Simulation summary

ordered RuBr1.5I1.5 in #38 was studied in PBE+D3(BJ), where its cell volume per atom equals 28.6 Å³ per atom.
Within rev-vdW-DF2, a 2D sheet of PbO (lead oxide) (εxx = +2%, other strain components zero, x ∥ shortest lattice vector) is found to have a frequency of the lowest Γ-point optical mode (negative values denote imaginary frequencies) of -48.66 cm-1.
K2SnGeBr6 in #6 was studied in r²SCAN, where its theoretical density equals 3.533 g cm⁻³, its average nearest-neighbor distance equals 2.746 Å, its a equals 6.014 Å, its cell length b equals 7.515 Å, its unit-cell parameter c equals 8.138 Å and its conventional unit cell angle β equals 106.9 °.
Within GGA-PBE, rocksalt TlBr (at the lattice parameters of TlCl) is found to have an arithmetic mean of the Voigt and Reuss shear moduli of 7.47 GPa, an aggregate Young's modulus Y (VRH) of 20.56 GPa, an elastic constant C11 of 63.35 GPa, an elastic constant C12 of 10.03 GPa and an elastic constant C44 of 1.95 GPa. In the lab, unstrained TlBr (CsCl type, Pm-3m) shows a shear modulus of 8.79 GPa (single crystal, 300 K, Hill average of single-crystal constants, ultrasonic pulse). In the lab, unstrained TlBr (Pm-3m) shows a Young's modulus of 24 GPa.
alpha-Zr in P63/mmc (-1% uniaxial strain along [11-20]) was studied in GGA-PBE, where its a equals 3.233 Å, its unit-cell parameter c equals 5.185 Å, its theoretical density equals 6.499 g cm⁻³, its average nearest-neighbor distance equals 3.182 Å, its minimum distance from Zr to its nearest neighbors equals 3.182 Å and its maximum distance from Zr to its first-shell neighbors equals 3.233 Å. Experimentally, unstrained Zr (α, P63/mmc) has a = 3.23, c = 5.14 Å. Experimentally, unstrained Zr (α, hcp, P63/mmc) has a density of 6.5 g/cm³ (298 K).
LuGaO3 in P63/mmc (-2.4% uniaxial strain along [1-100]) was studied in MACE-MPA-0+D3(BJ) (machine-learned potential), where its frequency of the lowest Γ-point optical mode (negative values denote imaginary frequencies) equals 73.11 cm-1.
ScNbNi2 intermetallic in #6 was studied in MACE-MPA-0 (machine-learned potential), where its frequency of the lowest Γ-point optical mode (negative values denote imaginary frequencies) equals 108.9 cm-1.
Within SevenNet-0 (machine-learned potential), B20 FeSi (-0.8% [111] uniaxial strain) is found to have a cell volume per atom of 11.0 Å³ per atom.
Within PET-OMat-S (machine-learned potential), SnPbSi14 (tin lead silicide) in #111 is found to have an elastic constant C44 of 58.07 GPa, a VRH Poisson's ratio of 0.242, a polycrystalline longitudinal elastic wave velocity vl of 6.440 km/s, a transverse sound velocity vt of the polycrystalline aggregate of 3.757 km/s and a Debye temperature from elastic wave velocities of 441.0 K.
Within PET-OMat-S+D3(BJ) (machine-learned potential), K3BiCl6 (potassium bismuth chloride) in #225 is found to have a cell volume per atom of 35.0 Å³ per atom.
PrNi9Tl2 intermetallic in #166 was studied in GGA-PBE, where its a equals 5.020 Å and its unit-cell parameter c equals 23.70 Å.
SiO2 in P6222 (at 5 GPa) was studied in r²SCAN, where its calculated band gap equals 6.27 eV. In experiments on SiO2 (quartz, P3121) at ambient pressure, the band gap is 9.0 eV (approximate).
WSiO4 in #216 (under an applied pressure of 1.5 GPa) was studied in GGA-PBEsol, where its density of states N(E) averaged over approximately EF ± 0.2 eV equals 0.802 states/eV per atom.
In2GaN3 (indium gallium nitride) in #164 (+2.25% (10-10) biaxial strain) was studied in LDA, where its frequency of the lowest Γ-point optical mode (negative values denote imaginary frequencies) equals -116.4 cm-1.
Within GGA-PBE, PdCo in P-3m1 (-1% biaxial strain in the (0001) plane) (remark: not the ground state) is found to have a highest spin moment of any atom of 1.857 μ_B, a strain energy of 2.960 meV/atom and an average in-plane stress (tensile positive) of -3.441 GPa. When unstrained Co0.5Pd0.5 (alloy, Fm-3m) is measured, the ordered moment is 1.97 μB (for Co, magnetic diffuse neutron scattering).
Within PET-OMat-S (machine-learned potential), GaAl2 in P-3m1 (-2.4% biaxial strain in the (0001) plane) is found to have a frequency of the lowest Γ-point optical mode (negative values denote imaginary frequencies) of 58.00 cm-1.
A sheet of ZrTe2O8 (on the lattice of ZrMo2O8) was studied in r²SCAN, where its EA equals 6.17 eV.
ordered Sn0.3Ge0.4Si0.3 in #8 (+1% (11-20) biaxial strain) was studied in GFN1-xTB (tight binding), where its cell volume per atom equals 25.9 Å³ per atom.
orthorhombic CaCl2 in #58 (+2% (100) biaxial strain, out-of-plane dimension fixed) was studied in HSE, where its calculated Eg (direct) equals 6.898 eV. As measured, unstrained CaCl2 (Pnnm) has a band gap of 10.5 eV (single crystal, XPS and quantum yield).
A sheet of GeBiSbTe4 was studied in LDA, where its ionization energy equals 5.33 eV.
TaNbRu5Co intermetallic in #71 (+3% [100] uniaxial strain) was studied in GGA-PBE, where its density of states N(E) averaged over approximately EF ± 0.2 eV equals 1.202 states/eV per atom, its strain energy equals 12.26 meV/atom and its uniaxial stress σ (positive in tension) equals 8.715 GPa.
Within PBE+D3(BJ), GeSi2N4 in #6 (-2.4% (100) biaxial strain, out-of-plane dimension fixed) is found to have an average electron effective mass of 0.51 mₑ.
ZrGe3Si2N8 in #5 (+3% (001) biaxial strain, out-of-plane dimension fixed) was studied in GGA-PBEsol, where its average in-plane stress (tensile positive) equals 11.28 GPa.
Within MACE-MPA-0+D3(BJ) (machine-learned potential), a 2D sheet of HfS3 (hafnium sulfide) (strained +1.6% along both in-plane axes) is found to have a strain energy of 4.479 meV/atom and a mean in-plane 2D stress (positive = tensile) of 1.907 N/m.
Within GGA-PBEsol, Cu2NiSn in Amm2 is found to have a formation enthalpy of -0.10 eV per atom. As measured, Cu2NiSn (alloy, Fm-3m) has a formation enthalpy of -56.39 kJ/mol (298 K, tin solution drop calorimetry).
Within PET-OMat-S+D3(BJ) (machine-learned potential), Ga3AlP2As2 in #38 (+2.4% [010] uniaxial strain) is found to have a strain energy of 4.354 meV/atom and a uniaxial stress σ (positive in tension) of 2.614 GPa.
ordered Mg0.5Cd0.5Te in #156 (under an applied pressure of 8 GPa) was studied in GLLB-SC, where its average electron effective mass equals 0.16 mₑ.
Within GGA-PBE, Ge2As2Te5 in #164 (remark: doubtful: the k-points may have missed a band edge, or a crossing of bands) is found to have a calculated band gap of 0.32 eV.
Within r²SCAN, Ag2CO3 in #194 is found to have a calculated band gap of 1.08 eV. In the lab, Ag2CO3 (P21/m) shows an optical gap of 2.36 eV (from a Tauc plot for an indirect gap, at an unstated temperature, by diffuse reflectance, on a powder).
A 2D sheet of BiSbSe2Te (strained -2% along both in-plane axes) was studied in PET-OMat-S (machine-learned potential) (remark: without LO-TO splitting), where its highest Γ-point phonon frequency equals 189 cm-1.
Hf3O8 (hafnium oxide) in #65 was studied in LDA, where its formation enthalpy equals -2.80 eV per atom.
AlN in P-6m2 was studied in SevenNet-0+D3(BJ) (machine-learned potential), where its cell volume per atom equals 8.1 Å³ per atom. As measured, AlN (P63mc) has a volume of 10.43 Å³/atom (diffraction).